Simulation summary

RhAsI (P3m1), Sn dopant on an As site, on 1 of 9 sublattice sites; PBE+D3(BJ); lattice constant a: 3.794 Å; mean distance from the doped site to its 3 nearest neighbours: 2.612 Å; change in volume per atom: 1.661 %
TiTa2Co9 (P3m1), Ru substituting for Co (site 1 of 5), 3.7% Ru; DFT-PBEsol; lattice constant a: 4.634 Å; lattice constant c: 7.577 Å; mean distance from the doped site to its 6 nearest neighbours: 2.361 Å; change in volume per atom: 0.450 %
Nb2GaC (P63/mmc); DFT (LDA); lattice constant a: 3.094 Å; lattice constant c: 13.33 Å; density: 8.041 g/cm³; mean distance to the nearest neighbour: 2.309 Å; shortest distance between two atoms: 2.152 Å [lab value: a = 3.13 Å (H phase (Cr2AlC type)), density = 7.73 g/cm³]
WMo6 (C2/m); DFT-PBE; lattice constant a: 9.489 Å; lattice constant b: 4.471 Å; lattice constant c: 5.245 Å; density: 11.40 g/cm³; mean distance to the nearest neighbour: 2.736 Å; β of the conventional cell: 95.80 °
CoBi2Se4 (R-3m); rev-vdW-DF2; lattice constant a: 3.942 Å; lattice constant c: 37.84 Å; density: 7.758 g/cm³; mean distance to the nearest neighbour: 2.706 Å; mean spacing of the layers: 12.61 Å
ordered Sn0.25Si0.75 (P3m1); DFT (r2SCAN); lattice constant a: 4.024 Å; lattice constant c: 6.688 Å; density: 3.593 g/cm³; mean distance to the nearest neighbour: 2.421 Å; mean distance from Si to its 4 nearest neighbours: 2.460 Å
ordered Sb2Se1.5Te1.5, P dopant on a Se site (site 3 of 3) in a sheet, on 1 of 6 sublattice sites; DFT (r2SCAN); lattice constant a: 4.125 Å; lattice constant b: 7.148 Å; height between the outermost atoms: 7.221 Å; mean distance from the doped site to its 3 nearest neighbours: 2.627 Å; change in area per atom: -1.813 %
cubic antiperovskite Ca3SnO; DFT-PBE; lattice constant a: 4.848 Å; density: 3.714 g/cm³; mean distance to the nearest neighbour: 2.625 Å; mean distance from Sn to its 12 nearest neighbours: 3.428 Å [lab value: a = 4.83 Å (cubic antiperovskite)]
In2GaP3 (P3m1), Si dopant on a P site (site 5 of 6), 4.17% Si-doped; DFT (r2SCAN); lattice constant a: 4.071 Å; lattice constant c: 20.05 Å; mean distance from the doped site to its 4 nearest neighbours: 2.471 Å; change in volume per atom: 0.255 %
zinc diselenite (Pbcn), N dopant on an O site (site 1 of 3), on 1 of 20 sublattice sites; DFT-PBEsol; lattice constant a: 6.832 Å; lattice constant b: 10.46 Å; lattice constant c: 5.986 Å; mean distance from the doped site to its 2 nearest neighbours: 1.824 Å; change in volume per atom: 0.157 %
aluminium nitride (Fm-3m); DFT (r2SCAN); lattice constant a: 4.038 Å; density: 4.136 g/cm³; mean distance to the nearest neighbour: 2.019 Å; mean distance from Al to its 6 nearest neighbours: 2.019 Å [lab value: a = 4.045 Å (rock-salt (B1), X-ray powder diffraction); AlN (wurtzite, P63mc): density = 3230 kg/m³, or 3.23 g/cm³ (300 K)]
monoclinic aluminium niobate; DFT-PBEsol; lattice constant a: 12.15 Å; lattice constant b: 3.765 Å; lattice constant c: 6.470 Å; density: 4.333 g/cm³; mean distance to the nearest neighbour: 1.861 Å; β of the conventional cell: 107.8 ° [lab value: a = 12.156, b = 3.735, c = 6.489 Å (X-ray powder diffraction, on the paper's own axes)]
ordered Sn0.5GeSi1.5N4 (Pm); DFT-PBE; lattice constant a: 7.861 Å; lattice constant b: 3.069 Å; lattice constant c: 7.996 Å
Al3Co (Pm-3m); DFT (LDA); lattice constant a: 3.729 Å; density: 4.479 g/cm³; mean distance to the nearest neighbour: 2.637 Å; shortest distance between two atoms: 2.637 Å
alpha-caesium chloride, Ba dopant on a Cs site, 6.25% Ba-doped; DFT-PBE; lattice constant a: 4.180 Å; mean distance from the doped site to its 8 nearest neighbours: 3.417 Å; change in volume per atom: -1.491 %
lithium indate (I41/amd); DFT-PBEsol; lattice constant a: 4.337 Å; lattice constant c: 9.273 Å [lab value: a = 4.316, c = 9.347 Å (tetragonal, α-LiFeO2 type, X-ray diffraction)]